Computed values

Q: What does r2SCAN0 give for Ba2MgF6 (space group I4/m)?
A: The theoretical band gap is 9.96 eV.

Task: estimate the r²SCAN result for Mo2LuNaO8 (space group #3).
Answer: theoretical band gap 2.93 eV

Q: What does GGA-PBE give for CoTiB4 (space group #65)?
A: The theoretical band gap is 0.00 eV.

Task: estimate the HSE result for K3BCl6 (space group #12).
Answer: theoretical band gap 4.20 eV

Task: estimate the r²SCAN result for KCu4S3 (space group P4/mmm) (no spin).
Answer: theoretical band gap 0.00 eV
As measured, KCu4S3 (P4/mmm) has a band gap of 0 eV (metallic, no gap).

Q: What does HSE give for HfSeS (space group #11)?
A: The theoretical band gap is 1.43 eV.

Q: What does r²SCAN give for AlCa3N3 (space group #63) (spin-restricted)?
A: The theoretical band gap is 0.55 eV.

Q: What does HSE give for InNaK2P2 (space group #72)?
A: The theoretical band gap is 1.90 eV.

Task: estimate the HSE06+D3 result for pyrite-type PtO2.
Answer: theoretical band gap 1.41 eV
Experimentally, PtO2 (P-3m1) has a band gap of 1.3 eV (film, optical).

Task: estimate the r²SCAN result for TlLiS (space group #129).
Answer: theoretical band gap 1.31 eV

Task: estimate the r²SCAN result for CsCaCrF6 (space group F-43m).
Answer: theoretical band gap 3.68 eV

Q: What does r2SCAN+rVV10 give for HfBCl (space group #164)?
A: The theoretical band gap is 0.00 eV.